According to vdW-DF2, Ti substituting for Ta in GdTaO4 [P2/c] (1 in 4) has a calculated max. energy gap near E$_F$ of 3.174 eV and a calculated energy separation between the highest filled and lowest empty states of 0.000 eV.

According to HSE06@PBE, selenium at the bromine position (Se$_{\mathrm{Br}}$) in matlockite-type BaFBr [P4/nmm, no. 129] (1 in every 8 substituted) has a calculated max. energy gap near E$_F$ of 3.497 eV, a calculated energy separation between the highest filled and lowest empty states of 1.498 eV, a net spin magnetic moment per cell of 1 μ_B and a largest local magnetic moment (spin contribution) of 0.344 μ_B. Experiment gives undoped BaFBr (P4/nmm) an optical gap of 7.6 eV (excitation spectrum threshold).

At the mBJ level, pyrite-type PtP$_2$ shows a calculated max. energy gap near E$_F$ of 1.411 eV and a calculated energy separation between the highest filled and lowest empty states of 1.411 eV.

At the DD-RSH-CAM level, bismuth at the tin position (Bi$_{\mathrm{Sn}}$) in CuAlSnSe$_4$ [I$\bar{4}$, no. 82] (1 in every 5 substituted) shows a calculated max. energy gap near E$_F$ of 0.992 eV, a calculated energy separation between the highest filled and lowest empty states of 0.718 eV, a net spin magnetic moment per cell of 1 μ_B and a largest local magnetic moment (spin contribution) of 0.137 μ_B. In experiments on undoped CuAlSnSe4 (tetragonal), the band gap is 1.9 eV.

At the DD-PBE0 level, Cu substituting for Cd (site 1 of 3) in Mg2Cd3STe4 [Cm] (1 in 9) shows a calculated max. energy gap near E$_F$ of 1.315 eV and a largest local magnetic moment (spin contribution) of 0.164 μ_B.

According to DFT-PBEsol, gallium at the magnesium position (Ga$_{\mathrm{Mg}}$) in MgCN$_2$ [R$\bar{3}$m, no. 166] (dopant: Ga, 6.25%) has a calculated max. energy gap near E$_F$ of 2.275 eV and a calculated energy separation between the highest filled and lowest empty states of 0.087 eV.

According to DFT-HSE06, rock-salt PbSe [Fm$\bar{3}$m, no. 225] has a calculated max. energy gap near E$_F$ of 0.798 eV and a calculated energy separation between the highest filled and lowest empty states of 0.798 eV. Measurements on PbSe (Fm-3m) find a band gap of 0.27 eV (approximate).

According to HSE03, Pt substituting for Ni (site 2 of 2) in α-NiMoO4 [C2/m] (1 in 4) has a calculated max. energy gap near E$_F$ of 2.409 eV, a calculated energy separation between the highest filled and lowest empty states of 2.409 eV, a net spin magnetic moment per cell of 6 μ_B and a largest local magnetic moment (spin contribution) of 1.732 μ_B. In the lab, undoped NiMoO4 (C2/m) shows an optical gap of 2.81 eV (powder, UV-Vis diffuse reflectance).